We ran HSE06 on ordered Sn$_{0.25}$Si$_{0.75}$ (P3m1) ((0001) plane strained biaxially by +2%) and found that its theoretical min. direct gap is 0.490 eV. When Ga2PSb (P-4m2) (on the lattice of Ga2PAs) is calculated with PBEsol, the theoretical min. direct gap is 0.245 eV. We ran HSE06@PBE on B1 CaTe (0.5 GPa) and found that its theoretical min. direct gap is 3.542 eV. When sodium chloride (NaCl) (using the AgCl cell parameters) is calculated with GW (G0W0 from PBE), the theoretical min. direct gap is 8.487 eV. When unstrained NaCl (NaCl structure, Fm-3m) is measured, the band gap is 8.5 eV (approximate value). When ε-FeSi (P213) (at 12 GPa) is calculated with MS2, the theoretical min. direct gap is 0.610 eV. Measurements on FeSi (P213) at ambient pressure find a smallest direct gap of 0.08 eV (single crystal, 4.2 K, infrared reflectivity and THz spectroscopy). When zinc selenide (ZnSe) (ε$_{biax}$ = +2% in the (111) plane, all other strains zero) is calculated with RPBE, the theoretical min. direct gap is 0.983 eV. Experiment gives unstrained ZnSe (F-43m) a band gap of 2.8 eV (bulk). We ran PBE on AlB$_{3}$N$_{4}$ (P$\bar{4}$3m) and found that its theoretical min. direct gap is 3.602 eV. When sodium hydride (NaH) (Fm$\bar{3}$m) is calculated with HSE06@PBE, the theoretical min. direct gap is 5.805 eV.